Calculated properties

We ran LDA on ordered YGa0.5Al0.5N2 in Pmm2 (remark: doubtful: it includes the strain energy of another functional's geometry) and found that its ΔH_f is -1.32 eV/atom.
When spinel ZnCr2S4 is calculated with PET-OMat-S (machine-learned potential), the average volume per atom is 18.1 Å³ per atom. In experiments on ZnCr2S4 (Fd-3m), the volume is 17.78 Å³/atom (diffraction).
We ran r²SCAN on CuInSSe in Pmm2 and found that its theoretical energy band gap is 0.22 eV. In experiments on CuInSSe (alloy, I-42d), the band gap is 1.2 eV.
When ordered In0.5Al0.5As0.5Sb0.25P0.25 in P1 (P1-type order, 67% pairs of dissimilar atoms) is calculated with PBE, the theoretical density is 4.485 g/cc, the average nearest-neighbor distance is 2.522 angstrom, the a is 7.363 angstrom, the lattice constant b is 8.506 angstrom and the cell length c is 10.40 angstrom.